DFT results

Ga1 In5 P6 in P3m1, neutral Ga interstitial, 36-atom cell, from the pure elements by PBE => formation energy 2.21 eV
Mg1 O2 S3 Zn4 in Imm2 by r²SCAN+D3(BJ)-ATM => hole conductivity effective mass (directional harmonic mean) 0.547 m₀, E_mix (ref. MgZn₄O₅ and MgZn₄S₅, both Imm2) 65.33 meV per atom
Cd1 Ir1 O6 Sr3 in R3̄c, Fe on the Ir site, 1 in 4 by r2SCAN => total spin moment per cell 4.997 μ_B, max. atomic spin moment ms 1.675 μ_B
indium disilicate(110) surface in C2/m, 10.4 Å film by LDA (remark: doubtful: it includes the strain energy of another functional's geometry) => surface energy σ 1.27 J/m^2
Mo1 Si6 W2 in Fmmm, neutral missing Si atom (next to 3 Mo, 5 Si and 2 W), 27-atom cell by optB88-vdW => near-Fermi-level density of states (DOS, window half-width ≈ 0.4 eV) 0.353 states/eV per atom
PbFCl-type lanthanum oxychloride(100) surface, 8.3 Å film by r2SCAN => electron affinity 1.28 eV
TaNb2N3 in Amm2, W substituting for Ta, 1 in 5 by optB88-vdW (remark: doubtful: it includes the strain energy of another functional's geometry) => energy of substitution 1.63 eV
hcp Tb in P63/mmc by LDA => net magnetic moment μ 5.90 μ_B/atom; vs observed: saturation moment per atom = 9.34 μB (magnetization)
Bi1 Sb1 Te3 in P2/m, two-dimensional (2D) nanosheet, 1 layer by PBEsol+D3 => electron affinity 4.27 eV
As1 Be1 Na1(112̄0) surface in P6₃/mmc, 7.6 Å film by HSEsol => theoretical bandgap energy 2.26 eV
Ga1 Hf1(112̄0) surface in P6̄m2, 7.8 Å film by LDA => near-Fermi-level density of states (DOS, window half-width ≈ 0.2 eV) 0.892 states/eV per atom
N1 Ru1 Ta1(100) surface in P4/nmm, 4.5 Å film by r2SCAN (remark: doubtful: it includes the strain energy of another functional's geometry) => surface energy σ 2.95 J/m^2
dicobalt boride in I4/mcm by PBEsol => atomic volume 8.4 Å³/atom; vs observed: volume = 8.85 Å³/atom (diffraction)
MgCuAl2 in Cmcm, Au substituting for Cu, 12.5% Au by r²SCAN+rVV10 => near-Fermi-level density of states (DOS, window half-width ≈ 0.4 eV) 0.254 states/eV per atom
Bi3SbSTe5 in P1, neutral Bi vacancy (site 3 of 3), 30-atom cell by PBE+D3(BJ) => theoretical largest gap near EF 0.392 eV, theoretical energy gap between occupied and unoccupied states 0.000 eV
hexagonal SbNi by r²SCAN+rVV10 => near-Fermi-level density of states (DOS, window half-width ≈ 0.4 eV) 0.476 states/eV per atom
Al1 Ga2 N2 P1 in Cm by PBEsol => ΔEf -0.48 eV atom⁻¹
alpha-tungsten disilicide(110) surface, 6.8 Å film by PBE (remark: doubtful: it includes the strain energy of another functional's geometry) => surface energy σ 2.25 J/m^2
tungsten disulfide in P6₃/mmc, two-dimensional (2D) nanosheet, 1 layer by r2SCAN => electron affinity 3.81 eV; vs observed: WS2 (R3m): electron affinity = 3.62 eV (film, 1 layer, inverse photoemission with UPS)
B20 ruthenium monosilicide(001) surface, 16.6 Å film by PBE => vacuum work function 4.69 eV
C2 Hf1 Zr1 in R3̄m, Ge on the C site, 1 in 32 by r²SCAN+rVV10 => energy of substitution 3.12 eV
B2 AgCd by SevenNet-0 (machine-learned potential) => atomic volume 19.7 Å³/atom; vs observed: volume = 18.46 Å³/atom (diffraction)
Co5 Ge2 Si3 in P4/mmm by PBEsol => bulk modulus B 200 GPa
α-gallium by PBE+rVV10L => near-Fermi-level density of states (DOS, window half-width ≈ 0.2 eV) 0.219 states/eV per atom